wolframite-type MgMoO4, -2.4% biaxial strain in the (001) plane by HSE -> computed E_g (direct) 3.981 eV [measured: unstrained MgMoO4 (C2/m): band gap = 4.97 eV (single crystal, optical absorption edge)]
beta-PbO2, +2.4% biaxial strain in the (100) plane by HSE (remark: doubtful: the gap is so narrow that the bands may be crossed or inverted) -> computed E_g (direct) 0.450 eV
WSeCl4 in P-1 by HSE06+D3(BJ) -> computed E_g (direct) 2.288 eV, Hill shear modulus 7.16 GPa, VRH Young's modulus 17.84 GPa, isotropic Poisson ratio (VRH) 0.245
InTaSe4 in P2/c, +2% uniaxial strain along [100], other dimensions held by HSE (remark: doubtful) -> computed E_g (direct) 0.585 eV
CsNa2P in Pmmn by HSE -> computed E_g (direct) 1.008 eV, hole effective mass (harmonic mean over directions) 1.154 m₀
CsI2 in C2/m by LDA -> computed E_g (direct) 1.584 eV
MgZnO2 in P4/mmm, +1% uniaxial strain along [110], other dimensions held by r2SCANh -> computed E_g (direct) 4.446 eV [measured: MgZnO2 (alloy, P63mc): band gap = 4.5 eV (film)]
MgSnS2 in P3m1 by revM06 -> computed E_g (direct) 3.525 eV
BaMgSF2 in P4mm by AM05 -> computed E_g (direct) 3.185 eV
Cu2In2STe3 in C2 by GGA-PBEsol (remark: doubtful: the gap is so narrow that the bands may be crossed or inverted) -> computed E_g (direct) 0.092 eV
Fr2TlGaCl6 in Fm-3m by HSE -> computed E_g (direct) 4.267 eV, hole effective mass (harmonic mean over directions) 0.726 m₀, Hill shear modulus 8.04 GPa, VRH Young's modulus 21.15 GPa, elastic stiffness coefficient c11 37.45 GPa, elastic stiffness coefficient c12 9.96 GPa
Al5N2P3 in R3m by evGW@r2SCAN -> computed E_g (direct) 1.270 eV
ordered CsSnCl2.5I0.5 in Amm2, -2% biaxial strain in the (001) plane by M06-2X -> computed E_g (direct) 4.028 eV
SrScInSnO6 in R3 by evGW0@r2SCAN -> computed E_g (direct) 4.649 eV
ordered Cd0.4Zn0.6S0.4Se0.6 in Imm2, -1.5% uniaxial strain along [010] by GGA-PBEsol -> computed E_g (direct) 0.952 eV
SrCd2O3 in Immm by DD-r2SCANH -> computed E_g (direct) 2.723 eV